- ordered In0.25Al0.75As0.75Sb0.25 [P3m1], neutral As on the In site (AsIn), 32-atom host supercell: GW (G0W0@r2SCAN) computed maximum bandgap in the neighbourhood of the Fermi energy 0.694 eV, computed E_gap (HOMO-LUMO) 0.694 eV
- Ca2SnSe4 [Pbam]: PBEsol computed maximum bandgap in the neighbourhood of the Fermi energy 0.553 eV, computed E_gap (HOMO-LUMO) 0.044 eV
- ilmenite zinc tin trioxide, Sc-on-Sn substitution (ScSn), Sc doping level: 25%: PBEsol computed maximum bandgap in the neighbourhood of the Fermi energy 1.858 eV, computed E_gap (HOMO-LUMO) 0.000 eV [measured: undoped ZnSnO3 (R-3): optical gap 3.7 eV (at an unstated temperature, by optical absorption)]
- Ba2RuAlO6 [R-3m]: HSE12s (remark: not the ground state) computed maximum bandgap in the neighbourhood of the Fermi energy 2.391 eV, computed E_gap (HOMO-LUMO) 2.391 eV, largest single-site spin moment (m_max) 1.899 μB
- ordered Mg0.5Hg0.5Te [I-42d], Ag-on-Mg substitution (AgMg), Ag doping level: 25%: HSE06 computed maximum bandgap in the neighbourhood of the Fermi energy 1.168 eV, computed E_gap (HOMO-LUMO) 0.000 eV
- ScSi2TaO8 [I-4]: HSE06 computed maximum bandgap in the neighbourhood of the Fermi energy 5.269 eV, computed E_gap (HOMO-LUMO) 5.269 eV
- lanthanum niobium oxide La3NbO7 [Cmcm], Sc-on-La substitution (ScLa) (4-fold site), substituted fraction x = 1/12: PBE0 computed maximum bandgap in the neighbourhood of the Fermi energy 5.128 eV, computed E_gap (HOMO-LUMO) 5.128 eV [measured: undoped La3NbO7 (phase not stated): band gap 3.9 eV (powder)]
- barium calcium tin selenide Ba2CaSnSe4 [P2/m], Bi-on-Se substitution (BiSe) (next to 3 Ba, 1 Ca and 2 Sn), substituted fraction x = 1/16: B1WC computed maximum bandgap in the neighbourhood of the Fermi energy 1.207 eV, net spin magnetic moment per cell 1 μB, largest single-site spin moment (m_max) 0.198 μB